At the LDA level, MnIr8 (I4/mmm) shows a net magnetization of 0.13 μB/atom.
According to r²SCAN+D3(BJ), α-titanium(III) bromide has a net magnetization of 0.25 μB/atom.
According to LAK, SnNiF6 (R-3, rhombohedral) (ε_[0001] = -2%, uniaxial) has a net magnetization of 0.25 μB/atom.
At the HSE06 level, Cr3Rb3Te5S (Cm, monoclinic) shows a net magnetization of 0.75 μB/atom.
At the HSE06 level, HfCo2Al (I4/mmm) shows a net magnetization of 0.67 μB/atom. When HfCo2Al (Fm-3m) is measured, the saturation moment per atom is 0.205 μB.
According to r²SCAN-L, AuNiPt4 (P4/mmm, tetragonal) has a net magnetization of 0.32 μB/atom.
According to PBEsol, K2MoOBr5 (I4mm) has a net magnetization of 0.11 μB/atom.
At the PBEsol0 level, CuAcTeO6 (P312, trigonal) (shear strain of +3.6% between the [11-20] and [0001] directions) shows a net magnetization of 0.22 μB/atom.
At the PBEsol level, Pt2MnMg (Pmmm, orthorhombic) shows a net magnetization of 0.00 μB/atom.
At the HSE06+D3(BJ) level, TaV3S4Se4 (P3m1) shows a net magnetization of 0.31 μB/atom.
At the LDA level, L21 GaFe2Mn (remark: not the ground state) shows a net magnetization of 0.52 μB/atom.
According to DD-r²SCANH, manganese monosulfide (I-4m2, tetragonal) has a net magnetization of 0.00 μB/atom.
At the r²SCAN level, manganese aluminium boride MAB phase (Cmmm, orthorhombic) (ε_biax = +3% in the (001) plane) shows a net magnetization of 0.29 μB/atom.
At the optB86b-vdW level, SnVSSe3 (Cm, monoclinic) (keeping the ZrSnSSe3 lattice) shows a net magnetization of 0.17 μB/atom.
According to PBEsol, MoHfWO6 (P312, trigonal) (remark: doubtful) has a net magnetization of 0.20 μB/atom.
According to PBEsol, RhSc4Mg3 (P4/mmm, tetragonal) (remark: doubtful) has a net magnetization of 0.02 μB/atom.
According to PBEsol, Co5As (Cmmm) has a net magnetization of 0.99 μB/atom.
According to LDA, Cu2FeCd3O6 (C2/m, monoclinic) has a net magnetization of 0.29 μB/atom.
According to r²SCAN, Cr2MnSe4 (P-1, triclinic) (ε_biax = -2% in the (001) plane) (remark: doubtful) has a net magnetization of 0.00 μB/atom.
At the rev-vdW-DF2 level, Al3Fe2Ca (P4/mmm, tetragonal) (shear strain of +2.25% between the [110] and [001] directions) shows a net magnetization of 0.17 μB/atom.
At the PBEsol level, VZrPtS6 (P3m1) shows a net magnetization of 0.12 μB/atom.
According to r²SCAN, RuOF (P3m1, trigonal) has a net magnetization of 0.33 μB/atom.
According to optPBE-vdW, Rh3NiGa2 (P2/m) (on the lattice of Rh3PtGa2) has a net magnetization of 0.06 μB/atom.
According to HSE06, Fe2TaZr (P4/mmm, tetragonal) (keeping the ZrTaRu2 lattice) has a net magnetization of 0.72 μB/atom.
According to PBEsol, manganese aluminum (Pm-3m, cubic) ((111) plane strained biaxially by +2%, remaining dimensions unchanged) has a net magnetization of 0.94 μB/atom.
According to PBEsol, GaCoFeCr (F-43m, cubic) (keeping the CrFeCoSi lattice) (remark: doubtful) has a net magnetization of 0.48 μB/atom. Experimentally, unstrained GaCoFeCr (cubic quaternary Heusler, LiMgPdSn type, F-43m) has a saturation moment per atom of 0.5175 μB (8 K, magnetisation isotherm).
At the PBEsol+SOC level, Ag4CoFePd6 (I4/mmm, tetragonal) (remark: not the ground state) shows a net magnetization of 0.51 μB/atom.
At the PBEsol level, Ag3Ti (P6_3/mmc, hexagonal) (ε_biax = -1% in the (0001) plane) shows a net magnetization of 0.21 μB/atom.
At the r²SCAN level, ilmenite NiTiO3 (R-3) (-0.5% uniaxial strain along [0001]) (remark: not the ground state) shows a net magnetization of 0.40 μB/atom. When unstrained NiTiO3 (R-3) is measured, the saturation moment per atom is 0.446 μB (in a saturating field, 1.5 K, pulsed-field magnetisation).
According to r²SCAN+rVV10, full-Heusler AlCo2Mn (ε_biax = +0.8% in the (001) plane) has a net magnetization of 1.04 μB/atom. As measured, unstrained AlCo2Mn (Fm-3m) has a saturation moment per atom of 1 μB.
According to WC, Pt8Mo2WCr (I4/mmm, tetragonal) has a net magnetization of 0.07 μB/atom.
According to rVV10, ordered MoS0.5Se1.5 (C2/m, monoclinic) (keeping the Zr2SSe3 lattice) has a net magnetization of 0.37 μB/atom.